{"formula": "As2Se3", "sg": "C2/m", "case": "+2% biaxial strain in the (100) plane", "experiment": "unstrained As2Se3 (C2/m): volume = 23.13 Å³/atom (diffraction)", "xc": "PET-OMat-S+D3(BJ) (machine-learned potential)", "volume [Å³ per atom]": 23.9}
{"formula": "RuNiAl2", "sg": "P4/mmm", "case": "+3.6% uniaxial strain along [001]", "xc": "DFT-PBE", "volume [Å³ per atom]": 13.1}
{"formula": "SrFe2P4O14", "sg": "P-1", "case": "+3% biaxial strain in the (001) plane", "experiment": "unstrained SrFe2P4O14 (P-1): volume = 12.15 Å³/atom (298 K, diffraction)", "xc": "MACE-MPA-0 (machine-learned potential)", "remark": "not the ground state", "volume [Å³ per atom]": 13.3}
{"formula": "TaSi3Ge4", "sg": "P-43m", "xc": "DFT-PBE", "volume [Å³ per atom]": 23.3}
{"formula": "ZrP", "sg": "Fm-3m", "case": "at 5 GPa", "experiment": "ZrP (Fm-3m) at ambient pressure: volume = 18.30 Å³/atom (diffraction)", "xc": "DFT (r2SCAN)", "volume [Å³ per atom]": 17.9}
{"formula": "Cs2GeSe3", "sg": "C2/m", "xc": "DFT-PBEsol", "volume [Å³ per atom]": 37.1}
{"formula": "SiSe2", "sg": "C2", "case": "-1% biaxial strain in the (001) plane", "experiment": "unstrained SiSe2 (Ibam): volume = 28.28 Å³/atom (diffraction)", "xc": "PET-OMAD-S (machine-learned potential)", "volume [Å³ per atom]": 30.1}
{"formula": "γ-TiCu", "experiment": "volume = 14.22 Å³/atom (diffraction)", "xc": "DFT (LDA)", "volume [Å³ per atom]": 13.4}
{"formula": "NbW2MoS8", "sg": "P-6m2", "xc": "GFN1-xTB (tight binding)", "remark": "doubtful: it relaxed to a cell whose proportions differ from the given one's by over 8%", "volume [Å³ per atom]": 17.0}
{"formula": "Sn2TeS", "sg": "P4/mmm", "xc": "DFT-PBE", "volume [Å³ per atom]": 29.2}
{"formula": "Cd6S3Se2Te", "sg": "Cm", "xc": "Stillinger-Weber (force field)", "volume [Å³ per atom]": 27.2}
{"formula": "Sn2GeTe3", "sg": "P-3m1", "case": "-2% biaxial strain in the (0001) plane", "xc": "DFT-PBEsol", "volume [Å³ per atom]": 28.6}